DFT results

Q: What does PBEsol give for AgCd₂AlS₄ [Pmn2₁, orthorhombic]?
A: The a-axis length is 8.047 angstrom, the lattice parameter b is 6.867 angstrom, the lattice parameter c is 6.575 angstrom, the volumetric mass density is 4.460 g/cm³, the avg. NN distance rNN is 2.355 angstrom and the minimum first-shell distance around S is 2.260 angstrom.

Task: estimate the PBEsol result for ordered Sn₀.₂₅Ge₀.₇₅Te [Cm, monoclinic].
Answer: a-axis length 7.442 angstrom, lattice parameter b 4.220 angstrom, lattice parameter c 14.12 angstrom, volumetric mass density 6.456 g/cm³, avg. NN distance rNN 2.862 angstrom and interaxial angle β in the conventional cell 100.8 degrees

Q: What does PBEsol give for ε-TiH₂ (+0.5% biaxial strain in the (110) plane)?
A: The a-axis length is 3.173 angstrom, the lattice parameter c is 4.156 angstrom, the volumetric mass density is 3.960 g/cm³, the avg. NN distance rNN is 1.896 angstrom, the minimum first-shell distance around H is 1.896 angstrom and the d_max from H to its first coordination shell is 2.258 angstrom.
Measurements on unstrained TiH2 (I4/mmm) find a = 3.163, c = 4.391 Å. Measurements on unstrained TiH2 (tetragonal, I4/mmm) find a density of 3.9 g/cm³.

Q: What does r²SCAN give for ordered Ga₀.₇₅Al₀.₂₅As₀.₇₅Sb₀.₂₅ [Pmm2, orthorhombic]?
A: The a-axis length is 4.100 angstrom, the lattice parameter b is 4.102 angstrom, the lattice parameter c is 11.54 angstrom, the volumetric mass density is 4.986 g/cm³ and the avg. NN distance rNN is 2.491 angstrom.

Task: estimate the PBE+U result for KMn11O17 [R3m].
Answer: a-axis length 6.057 angstrom and lattice parameter c 36.89 angstrom

Q: What does PBE+D3(BJ) give for NbWS4 [Cm] (+2.4% biaxial strain in the (100) plane)?
A: The a-axis length is 11.84 angstrom, the lattice parameter b is 3.308 angstrom, the lattice parameter c is 5.744 angstrom, the volumetric mass density is 6.064 g/cm³, the avg. NN distance rNN is 2.431 angstrom and the minimum first-shell distance around S is 2.418 angstrom.

Task: estimate the PBE+D3(BJ) result for MgBrI [P3m1, trigonal] (+0.8% uniaxial strain along [11-20]).
Answer: a-axis length 3.984 angstrom, lattice parameter c 6.517 angstrom, volumetric mass density 4.263 g/cm³, avg. NN distance rNN 2.764 angstrom, minimum first-shell distance around I 2.874 angstrom and d_max from I to its first coordination shell 2.884 angstrom

Task: estimate the rev-vdW-DF2 result for AlBN2 [P3m1].
Answer: a-axis length 2.795 angstrom, lattice parameter c 14.52 angstrom, volumetric mass density 3.337 g/cm³ and avg. NN distance rNN 1.703 angstrom

Task: estimate the PBEsol result for LiCaGaAs2 [P3m1] (-1.2% biaxial strain in the (0001) plane).
Answer: a-axis length 4.108 angstrom, lattice parameter c 6.995 angstrom, volumetric mass density 4.330 g/cm³, avg. NN distance rNN 2.552 angstrom, minimum first-shell distance around Ca 2.859 angstrom and d_max from Ca to its first coordination shell 3.338 angstrom

Task: estimate the PBE result for BaPbSn₂O₆ [Pmm2, orthorhombic].
Answer: a-axis length 4.163 angstrom, lattice parameter b 8.304 angstrom, lattice parameter c 4.161 angstrom, volumetric mass density 7.826 g/cm³ and avg. NN distance rNN 2.200 angstrom

Task: estimate the PBE result for Ni₄AgCuSn₂ [R-3m, rhombohedral] (+0.75% biaxial strain in the (10-10) plane).
Answer: a-axis length 4.281 angstrom, lattice parameter c 21.36 angstrom, volumetric mass density 9.380 g/cm³, avg. NN distance rNN 2.584 angstrom, minimum first-shell distance around Sn 2.590 angstrom and d_max from Sn to its first coordination shell 3.080 angstrom

Q: What does PBEsol give for Mn₂PtGa [Pmmm, orthorhombic]?
A: The a-axis length is 2.748 angstrom, the lattice parameter b is 3.755 angstrom, the lattice parameter c is 5.250 angstrom, the volumetric mass density is 11.49 g/cm³, the avg. NN distance rNN is 2.620 angstrom and the minimum first-shell distance around Mn is 2.615 angstrom.

Q: What does PBE+D3(BJ) give for ScVSe₂Te₂ [P-6m2, hexagonal]?
A: The a-axis length is 3.695 angstrom, the lattice parameter c is 12.02 angstrom, the volumetric mass density is 5.948 g/cm³ and the avg. NN distance rNN is 2.688 angstrom.

Q: What does PBE give for Ta2NbC3 [C2/m] (Immm order)?
A: The a-axis length is 5.481 angstrom, the lattice parameter b is 9.499 angstrom, the lattice parameter c is 3.168 angstrom, the volumetric mass density is 12.11 g/cm³ and the avg. NN distance rNN is 2.233 angstrom.

Task: estimate the r²SCAN result for Sc₅AlN₆ [C2/m, monoclinic] (+2.25% uniaxial strain along [100]).
Answer: a-axis length 16.66 angstrom, lattice parameter b 3.134 angstrom, lattice parameter c 5.440 angstrom, volumetric mass density 4.177 g/cm³, avg. NN distance rNN 2.193 angstrom and minimum first-shell distance around Sc 2.201 angstrom

Task: estimate the rev-vdW-DF2 result for CdGeSb2Te5 [P3m1] (-1.5% biaxial strain in the (0001) plane).
Answer: a-axis length 4.256 angstrom, lattice parameter c 17.17 angstrom, volumetric mass density 6.576 g/cm³, avg. NN distance rNN 3.002 angstrom, minimum first-shell distance around Cd 3.009 angstrom and d_max from Cd to its first coordination shell 3.030 angstrom